DFT results

Within non-SCC DFTB (tight binding), SiO2 in P41212 (at 5 GPa) is found to have a V/N of 10.6 Å³/atom. Experiment gives SiO2 (P41212) at ambient pressure a volume of 14.40 Å³/atom (338 K, diffraction).

Within PBE, Sn2NiCu2Ag3 in Pm (+4.5% biaxial strain parallel to (001)) is found to have a D(E) averaged from about 0.2 eV below to about 0.2 eV above E_F of 0.371 states/eV per atom.

GaTlSeTe in R3m was studied in HSE06, where its calculated VBM–CBM gap equals 0.51 eV.

SnSi3C2Ge2 in Cmm2 was studied in r2SCAN, where its enthalpy of formation equals 0.38 eV/atom.